Computed values

Compound & Symmetry & Case & Method & Remark & Result & measured \\
\hline
Cu2ZnSiS2Se2 & C2 & - & HSE06 & - & ΔHf -0.62 eV/atom & - \\
Sc2ZrO & No. 65 & - & MACE-MPA-0 (machine-learned potential) & - & Voigt–Reuss–Hill shear modulus 64.71 GPa; Hill Young's modulus EH 162.9 GPa; ν_VRH 0.259; polycrystalline P-wave velocity 6.516 km s⁻¹; aggregate shear-wave velocity VS 3.717 km s⁻¹; ΘD (elastic) 474.0 K & - \\
AgCuAl2Se4 & I-42m & - & LDA & - & average electron effective mass 0.09 m_0 & - \\
Ta3Al & - & (010)-oriented film, thickness ≈ 10 Å, indices referred to the ordered cell, In substituted for the outermost Al & HSE12 & - & vacuum work function 4.78 eV & - \\
Ba4Mg5La & No. 123 & (110) surface, 5.9 Å thick & r2SCAN & - & surface formation energy 0.47 J/m² & - \\
MgAl2O4 spinel & - & Y_Mg, 1-in-8 replacement & revM11 & doubtful & net spin magnetization integrated over the cell 0.000 μ_B; maximum local spin moment 0.000 μ_B & - \\
Cs2TeO2F4 & No. 12 & neutral Va_Cs, 36 atoms per supercell & r²SCAN+rVV10 & - & net spin magnetization integrated over the cell 1 μ_B; maximum local spin moment 0.207 μ_B & - \\
TaMoReS6 & - & neutral Mo_S (next to 1 Re and 2 Ta) in a sheet, 27 atoms per supercell & HSEsol & doubtful & electron affinity χ 4.57 eV & - \\
ordered TaW0.8Mo0.2 & No. 123 & (101) surface, 12.6 Å thick & rev-vdW-DF2 & - & vacuum work function 4.22 eV & - \\
ordered Sn0.5Ge1.5C & No. 156 & neutral Ge_i, 24 atoms per supercell & r2SCAN & - & D(E) averaged from about 0.4 eV below to about 0.4 eV above EF 0.136 states/eV per atom & - \\
LaPtAs & P63/mmc & neutral B interstitial, 24-atom cell & r2SCAN & - & D(E) averaged from about 0.4 eV below to about 0.4 eV above EF 0.301 states/eV per atom & - \\
YAlO3 & No. 167 & Sc_Y, 1-in-8 replacement & PBEsol & - & calculated maximum gap around the Fermi energy 4.529 eV; calculated HOMO-LUMO gap 4.529 eV & - \\
Hf2Ta2GaSi & No. 5 & - & LDA & doubtful: it includes the strain energy of another functional's geometry & ΔE_mix vs. Ima2 HfTaGa and Ima2 HfTaSi -1.613 meV/atom & - \\
NiSi & No. 59 & Sb_Si, 1-in-16 replacement & PET-OMAD-S (machine-learned potential) & - & substitutional energy 2.06 eV & - \\
BeCd2ZnS4 & No. 160 & - & HSE03 & - & calculated band gap 2.41 eV & - \\
Ba2Au3Si & No. 25 & Ga_Au (next to 2 Si), 1-in-12 replacement & r2SCAN & - & lattice constant a 4.634 Å; length of lattice vector b 4.506 Å; lattice parameter c 8.024 Å; mean dopant-site bond length (CN = 2) 2.446 Å; ΔV/V (per-atom volumes) 0.095 % & - \\
Cd4MgSTe2Se2 & C2/m & - & PET-OMat-S (machine-learned potential) & - & average volume per atom 24.9 A^3/atom & - \\
Ga3NAsSb & No. 8 & - & HSE06 & doubtful: it includes the strain energy of another functional's geometry & ΔHf -0.16 eV/atom & - \\
ZrNi2Si2 & No. 139 & Ta_Zr, 1-in-5 replacement & vdW-DF & - & D(E) averaged from about 0.4 eV below to about 0.4 eV above EF 0.601 states/eV per atom & - \\
HfTaS2Te2 & No. 156 & - & LDA & - & D(E) averaged from about 0.4 eV below to about 0.4 eV above EF 0.461 states/eV per atom & - \\
YbAl2Si2 & P-3m1 & - & r2SCAN & - & lattice constant a 4.138 Å; lattice parameter c 6.773 Å & a = 4.156, c = 6.914 Å (powder, X-ray diffraction) \\
Pd8InGa2 & No. 71 & (001) surface, 18.2 Å thick & HSE06 & - & calculated band gap 0.00 eV & - \\
SrAl2 & No. 191 & (11-20) surface, 9.3 Å thick & LDA & - & vacuum work function 3.83 eV & - \\
Nb2MoAl9 & No. 12 & - & BLYP & - & D(E) averaged from about 0.4 eV below to about 0.4 eV above EF 0.256 states/eV per atom; spin polarization near EF 10.85 %; maximum local spin moment 0.370 μ_B & - \\